Task: estimate the SOGGA result for tetragonal RbAg2PS4 (#121).
Answer: formation energy -0.46 eV per atom

Task: estimate the PET-OMat-S (machine-learned potential) result for orthorhombic Cu2GeSe3 (#44) (-1% (010) biaxial strain).
Answer: volume 22.0 Å³ per atom
Experiment gives unstrained Cu2GeSe3 (Cc) a volume of 21.48 Å³/atom (293 K, diffraction).

Task: estimate the r2SCAN result for hexagonal GaPd2Sc (#194).
Answer: phonon-limited resistivity at 300 K 23.6 μΩ cm

Task: estimate the HSE06 result for tetragonal AlCuCo (#107) (remark: doubtful: it includes the strain energy of another functional's geometry).
Answer: formation energy -0.02 eV per atom